compound	space group	system	experiment	method	remark	result
La$_6$Cu$_2$SiGeSe$_{14}$	P3	-	-	PET-MAD-S 1.6 (machine-learned potential)	-	lowest ω$_{opt}$(Γ) (< 0 if imaginary) 33.00 cm⁻¹
Ta3Mo5	P4mm	-	-	DFT-LDA	doubtful: it includes the strain energy of another functional's geometry	E$_f$ -0.11 eV atom⁻¹
Zn$_3$Se$_2$Te	Imm2	-3% biaxial strain parallel to (001)	-	Stillinger-Weber (force field)	-	cell volume per atom 24.1 Å3/atom
Pt$_7$Zn	Fm$\bar{3}$m	-	-	r2SCAN meta-GGA	-	cell volume per atom 15.0 Å3/atom
HfMoTi$_2$N$_4$	Pmmm	keeping the HfZrTi$_2$N$_4$ lattice	-	DFT (PBEsol)	-	DOS within ~0.2 eV of E$_F$ 0.497 states/eV per atom
FePdPt$_2$	P4/mmm	under uniaxial strain of +1.5% in the [110] direction, other dimensions fixed	-	PET-OMat-S (machine-learned potential)	-	lowest ω$_{opt}$(Γ) (< 0 if imaginary) 98.65 cm⁻¹
Hf$_2$PdIr	Fm$\bar{3}$m	keeping the Hf$_2$MnIr lattice	-	r2SCAN meta-GGA	-	mean NN distance 2.772 Å; average nearest-neighbor distance at the 8-coordinate Pd site 2.772 Å
L12-ordered CrPt$_3$	-	-	volume = 14.52 Å³/atom (diffraction)	BEEF-vdW	-	cell volume per atom 15.3 Å3/atom
Ni2Al3	I4/mmm	-	-	PBEsol+DMFT	-	maximum dynamically screened moment of a d shell in the paramagnetic state 0.019 μ_B; largest instantaneous d-shell magnetic moment 0.927 μ_B; quasiparticle mass renormalization 1.101
CsRbMg2Bi2	P4mm	-	-	MACE-MPA-0 (machine-learned potential)	-	E$_f$ -0.47 eV atom⁻¹
LiBaAs	P$\bar{6}$m2	-	-	DFT-LDA	-	cell volume per atom 25.5 Å3/atom
Rb$_4$BeP$_2$	R$\bar{3}$m	-	-	TASK	-	electron effective mass m* 0.41 m_0